First-principles data

RbLiO [F-43m] by vdW-DF-cx → mean atomic volume 18.5 Å^3/atom; vs lab value: RbLiO (Pnma): volume = 17.11 Å³/atom (diffraction)
AgYO2 [P2/m, No. 10] by rMS-RPBEl → mean atomic volume 16.0 Å^3/atom
Al3GaP3Sb [Cm, No. 8], -2% uniaxial strain along [010] by PBEsol → mean atomic volume 22.1 Å^3/atom
Na3H2At [I4/mmm, No. 139] by MS-PBEl → mean atomic volume 22.3 Å^3/atom
TiAs [P63/mmc, No. 194], at 7.5 GPa by r2SCAN-L → mean atomic volume 16.5 Å^3/atom
ZrRu3C [Pm-3m] by HSE06 → mean atomic volume 13.3 Å^3/atom
Co8Pd [I4/mmm, No. 139] by r2SCAN+rVV10 → mean atomic volume 11.2 Å^3/atom
WCaBa2O6 [C2/m, No. 12], +1% uniaxial strain along [001] by r2SCAN → mean atomic volume 14.9 Å^3/atom; vs lab value: unstrained WCaBa2O6 (I4/m): volume = 14.76 Å³/atom (diffraction)
Pt2Mo-type Ni2V [Immm, No. 71], +3% uniaxial strain along [001] by MEAM (force field) → mean atomic volume 12.3 Å^3/atom; vs lab value: unstrained Ni2V (Immm): volume = 11.57 Å³/atom (diffraction)
In4GaAs4Sb [I-4m2] by HSE06 → mean atomic volume 28.5 Å^3/atom
Al2BaO4 [Ama2, No. 40], +2% biaxial strain in the (001) plane by r2SCAN → mean atomic volume 15.2 Å^3/atom; vs lab value: unstrained Al2BaO4 (P6322): volume = 14.82 Å³/atom (diffraction)
Zr2ZnN [R-3m, No. 166] by LDA → mean atomic volume 15.4 Å^3/atom
Zn3MgSe2Te2 [P3m1, No. 156], -3.6% biaxial strain in the (0001) plane by LDA → mean atomic volume 24.1 Å^3/atom
GaAg2SrGe [I4mm, No. 107] by LDA+U → mean atomic volume 20.2 Å^3/atom
Zn4PbTe2Se3 [Cm, No. 8] by rev-vdW-DF2 → mean atomic volume 28.3 Å^3/atom
SnHfScN [P63mc, No. 186] by MACE-MPA-0 (machine-learned potential) → mean atomic volume 16.9 Å^3/atom
InAl2GaP2Sb2 [Pm] by MS0 → mean atomic volume 26.0 Å^3/atom
N3SO2F [Cc, No. 9] by r2SCAN+D3(BJ) (remark: doubtful: two programs disagree under rVV10) → mean atomic volume 13.9 Å^3/atom
GaInCu2Te4 [I-4, No. 82], +0.75% biaxial strain in the (110) plane by PBEsol → mean atomic volume 28.4 Å^3/atom
Ti2In2O7 [C2/m, No. 12] by CAM-B3LYP+SOC → mean atomic volume 13.6 Å^3/atom
ZnSb2S [R3m, No. 160] by PET-OMAD-S+D3(BJ) (machine-learned potential) → mean atomic volume 25.0 Å^3/atom
Al2GaP2As [I-4m2, No. 119], +3% biaxial strain in the (001) plane by GFN1-xTB (tight binding) → mean atomic volume 22.4 Å^3/atom
zinc blende AlAs [F-43m, No. 216], +0.75% biaxial strain in the (110) plane by PET-OMat-S (machine-learned potential) → mean atomic volume 23.8 Å^3/atom; vs lab value: unstrained AlAs (F-43m): volume = 22.67 Å³/atom (diffraction)
BiNa7O6 [R3, No. 146] by r2SCAN+D3(BJ)-ATM → mean atomic volume 13.4 Å^3/atom